{"formula": "NdScGe", "sg": "I4/mmm", "xc": "v2-sregTM", "electronic DOS in a window of about ±0.2 eV centered on the Fermi energy [states/eV per atom]": 1.143, "spin polarisation of the electronic states near the Fermi level [%]": 67.67, "maximum atom-resolved spin moment [Bohr magnetons]": 3.113}
{"formula": "Ga2Ti2O7", "sg": "P21/c", "case": "(010) surface, 4.9 Å film", "xc": "HSEsol", "theoretical bandgap energy [eV]": 4.53}
{"formula": "Ca2Pd3Zn", "sg": "R-3m", "case": "zirconium dopant on a calcium site, substitution level 1/8", "xc": "DFT (PBEsol)", "electronic DOS in a window of about ±0.4 eV centered on the Fermi energy [states/eV per atom]": 0.450}
{"formula": "Sn2Ge5Se3Te4", "sg": "P1", "case": "neutral vacancy on the tin sublattice (next to 2 Se and 4 Te), calculated in a cell of 28 atoms", "xc": "r2SCAN meta-GGA", "average outward breathing displacement of the defect's nearest neighbours [Å]": 0.003, "maximum change in position of a host atom [Å]": 0.587}
{"formula": "CoAg3Cu2", "sg": "C2/m", "case": "(100)-oriented surface, d_slab = 16.4 Å", "xc": "HSE12", "electronic DOS in a window of about ±0.2 eV centered on the Fermi energy [states/eV per atom]": 0.236, "spin polarisation of the electronic states near the Fermi level [%]": -6.24, "maximum atom-resolved spin moment [Bohr magnetons]": 2.011}
{"formula": "AuGa", "sg": "Pnma", "case": "aluminum dopant on a gallium site, substitution level 1/16", "xc": "WC", "electronic DOS in a window of about ±0.4 eV centered on the Fermi energy [states/eV per atom]": 0.271}
{"formula": "Ag2CuAl2", "sg": "R3m", "case": "(11-20)-oriented surface, d_slab = 7.1 Å", "xc": "HSE06 hybrid DFT", "theoretical bandgap energy [eV]": 0.00}
{"formula": "TaSn4S5Se5", "sg": "Cm", "case": "2D sheet, layer count 1", "xc": "rVV10", "electronic DOS in a window of about ±0.2 eV centered on the Fermi energy [states/eV per atom]": 0.131}
{"formula": "Hf2AlN", "sg": "R-3m", "case": "(11-20)-oriented surface, d_slab = 9.5 Å", "xc": "HSE06 hybrid DFT", "theoretical bandgap energy [eV]": 0.00}
{"formula": "Sc4Rh7Ge6", "sg": "Im-3m", "case": "Bi substituting for Ge, 8.33% Bi", "xc": "DFT (PBEsol)", "electronic DOS in a window of about ±0.4 eV centered on the Fermi energy [states/eV per atom]": 0.421}
{"formula": "TiW4", "sg": "I4/m", "case": "(110) surface, 19.9 Å film", "xc": "r2SCAN+rVV10", "surface energy σ [J m⁻²]": 4.38}
{"formula": "Co2PtNi", "sg": "P4/mmm", "case": "neutral Pt vacancy, 32-atom cell, from the pure elements", "xc": "GAM", "remark": "doubtful: it includes the strain energy of another functional's geometry", "E_f [eV]": 2.92}
{"formula": "IrAsTe", "sg": "P213", "xc": "r2SCAN meta-GGA", "strong-absorption onset (α = 10 μm⁻¹) [eV]": 1.950, "reflectivity at 589 nm [%]": 48.54, "index of refraction at 589 nm": 5.471, "Im(ñ) at 589 nm": 0.808, "index of refraction at 193 nm": 1.646, "Im(ñ) at 193 nm": 2.657}
{"formula": "Nb4CoAs", "sg": "P4/mcc", "case": "(101)-oriented surface, d_slab = 5.9 Å", "xc": "r2SCAN meta-GGA", "work function φ [eV]": 3.95}
{"formula": "Zn2HgSe3", "sg": "P1", "xc": "HSE06+D3(BJ)", "remark": "doubtful: it includes the strain energy of another functional's geometry", "mixing energy relative to HgSe and ZnSe in the P3221 structure [meV atom⁻¹]": 33.37}
{"formula": "In3AlN2P2", "sg": "Cm", "xc": "r2SCAN meta-GGA", "length of lattice vector a [Å]": 13.98, "b-axis lattice constant [Å]": 3.678, "c lattice constant [Å]": 6.530, "crystallographic density Dx [g cm⁻³]": 5.121, "average nearest-neighbor distance [Å]": 2.191, "⟨dNN⟩ for In [Å]": 2.196}
{"formula": "BaTa2O6", "sg": "P-31m", "case": "(11-20)-oriented surface, d_slab = 5.3 Å", "xc": "DFT (PBEsol)", "electron affinity (EA) [eV]": 2.09}
{"formula": "Cu2ZnSnS4", "sg": "Pmn21", "case": "silver dopant on a zinc site, substitution level 1/4", "xc": "r2SCAN+D3(BJ)+SOC", "remark": "doubtful: it includes the strain energy of another functional's geometry", "substitutional energy [eV]": 1.67}
{"formula": "V5Cr3", "sg": "P4/mmm", "case": "(110)-oriented surface, d_slab = 6.1 Å", "xc": "r2SCAN+rVV10", "remark": "doubtful: it includes the strain energy of another functional's geometry", "surface energy σ [J m⁻²]": 3.35}
{"formula": "gupeiite (Fe3Si)", "xc": "rev-vdW-DF2", "electronic DOS in a window of about ±0.4 eV centered on the Fermi energy [states/eV per atom]": 0.917, "spin polarisation of the electronic states near the Fermi level [%]": 6.90, "maximum atom-resolved spin moment [Bohr magnetons]": 2.505, "expt.": "ordered moment 1.2 μB (for Fe)"}
{"formula": "RuCuAl4", "sg": "I4/mmm", "case": "neutral aluminum-on-ruthenium antisite defect, calculated in a cell of 24 atoms", "xc": "OFR2", "electronic DOS in a window of about ±0.4 eV centered on the Fermi energy [states/eV per atom]": 0.388}
{"formula": "V2MoO6", "sg": "P42/mnm", "case": "(001) surface, 4.1 Å film", "xc": "PBEsol+DMFT", "maximum PM-phase persistent d-shell moment [Bohr magnetons]": 0.767, "largest unscreened (instantaneous) d-shell local moment [Bohr magnetons]": 1.715}
{"formula": "Mo2V2S5Te3", "sg": "P3m1", "case": "neutral vacancy on the tellurium sublattice (site 1 of 3), supercell size: 36 atoms, reference: pure elements", "xc": "r2SCAN+rVV10", "E_f [eV]": 1.78}
{"formula": "cubic InN", "case": "niobium dopant on an indium site, substitution level 1/16", "xc": "MN15", "theoretical width of the largest electronic gap close to EF [eV]": 0.591, "theoretical electronic gap between occupied and empty levels [eV]": 0.000, "expt.": "undoped InN (zincblende, F-43m): band gap 0.61 eV (direct)"}